{"formula": "rhombohedral CaIrO3", "sg": "R-3", "xc": "PBEsol", "remark": "doubtful", "volume [Å³ per atom]": 12.4, "measured": "CaIrO3 (Cmcm): volume = 11.34 Å³/atom (diffraction)"}
{"formula": "trigonal LaPt4Ni", "sg": "P-31m", "case": "Ga dopant on a Pt site (Ga_Pt) (6-fold site), substituted fraction x = 1/24", "xc": "SOGGA11", "remark": "doubtful: it includes the strain energy of another functional's geometry", "substitution energy [eV]": -0.84}
{"formula": "Mg3Y2Co2", "sg": "Cmmm", "case": "(100) surface, 5.6 Å film", "xc": "HSE06", "calculated band gap [eV]": 0.00}
{"formula": "tetragonal Y4ScCu5", "sg": "P4/mmm", "xc": "r²SCAN+SOC", "density of states within about 0.2 eV of the Fermi level [states/eV per atom]": 0.596}
{"formula": "orthorhombic Hg3STe2", "sg": "Imm2", "xc": "PET-MAD-S 1.6 (machine-learned potential)", "volume [Å³ per atom]": 32.1}
{"formula": "tetragonal Rh8In", "sg": "I4/mmm", "xc": "PET-OMat-S (machine-learned potential)", "remark": "without LO-TO splitting", "highest zone-center phonon [cm⁻¹]": 204}
{"formula": "orthorhombic Sr2SiO4", "sg": "Fddd", "case": "Sn dopant on a Si site (Sn_Si), substituted fraction x = 1/6", "xc": "r2SCAN", "substitution energy [eV]": 5.29}
{"formula": "tetragonal YCoRuGe2", "sg": "I-4m2", "xc": "HSE06", "calculated band gap [eV]": 0.00}
{"formula": "Sc2PAs", "sg": "R-3m", "case": "(11-20) surface, 9.4 Å film", "xc": "r2SCAN", "calculated band gap [eV]": 0.00}
{"formula": "enargite-type Cu3SbS4", "xc": "HISS", "density of states within about 0.4 eV of the Fermi level [states/eV per atom]": 0.005}
{"formula": "Ra2LaOsO6", "sg": "Fm-3m", "case": "(110) surface, 12.2 Å film", "xc": "HSE06", "remark": "not the ground state", "electron affinity [eV]": 2.70}
{"formula": "orthorhombic Fe3Ni2", "sg": "Pmna", "xc": "HSE06", "remark": "doubtful: the cells may be in different spin or electronic states, so their differences needn't come from the stated change", "magnetic moment [μB per atom]": 2.03, "measured": "Fe0.6Ni0.4 (alloy, Fm-3m): saturation moment per atom = 1.673 μB (5 K, SQUID magnetometry)"}
{"formula": "monoclinic Ge6As4SbP", "sg": "Cm", "xc": "r²SCAN+D3(BJ)", "volume [Å³ per atom]": 23.8}
{"formula": "Pd2Si", "sg": "P31m", "xc": "HSEsol", "density of states within about 0.4 eV of the Fermi level [states/eV per atom]": 0.171}
{"formula": "cubic HoNi4Au", "sg": "F-43m", "case": "Lu dopant on a Ho site (Lu_Ho), substituted fraction x = 1/4", "xc": "vdW-DF-cx+U+SOC", "density of states within about 0.4 eV of the Fermi level [states/eV per atom]": 1.182, "net spin moment of the cell [μB]": 11.29, "largest spin moment on one atom [μB]": 3.858, "largest orbital moment on one atom, in size [μB]": 3.684}
{"formula": "tetragonal Hf3Fe2In", "sg": "P4/mmm", "case": "neutral Hf self-interstitial (Hf_i), pure-element reservoirs, 24-atom supercell", "xc": "PBEsol", "formation energy [eV]": 6.52}
{"formula": "monoclinic Ga20PbN9P12", "sg": "Cm", "xc": "r2SCAN", "lattice constant a [Å]": 6.250, "lattice constant b [Å]": 10.82, "lattice constant c [Å]": 20.83}
{"formula": "monoclinic K2TiS3", "sg": "C2/c", "xc": "rSCAN", "calculated widest gap near the Fermi level [eV]": 1.516, "calculated gap between filled and empty levels [eV]": 1.516}
{"formula": "Zn2SnSiN4", "sg": "Pmn21", "case": "Ga substituting for Si, 1 in 4", "xc": "optB86b-vdW", "remark": "doubtful: it includes the strain energy of another functional's geometry", "substitution energy [eV]": 3.51}
{"formula": "orthorhombic SrO6Cl2", "sg": "Fdd2", "case": "Br dopant on a Cl site (Br_Cl), substituted fraction x = 1/8", "xc": "HSE06", "calculated widest gap near the Fermi level [eV]": 6.316, "calculated gap between filled and empty levels [eV]": 6.316}
{"formula": "monoclinic Ca3Au9Sn2 (010)", "sg": "C2/m", "case": "d_slab = 10.4 Å", "xc": "PET-MAD-S 1.6 (machine-learned potential)", "surface energy [J/m²]": 0.95}
{"formula": "cubic MnHfF6", "sg": "Fm-3m", "case": "Nb dopant on a Hf site (Nb_Hf), substituted fraction x = 1/4", "xc": "PBEsol+SOC", "remark": "doubtful", "net spin moment of the cell [μB]": 19, "largest spin moment on one atom [μB]": 4.578, "largest orbital moment on one atom, in size [μB]": 0.409}
{"formula": "rhombohedral B5PAs3Sb (11-20)", "sg": "R3m", "case": "d_slab = 3.4 Å", "xc": "PET-OMat-S (machine-learned potential)", "surface energy [J/m²]": 0.97}
{"formula": "orthorhombic NbO2I", "sg": "Pnma", "xc": "HSE06+D3(BJ)", "calculated smallest direct gap [eV]": 1.944, "median energy of the optical transitions [eV]": 6.085}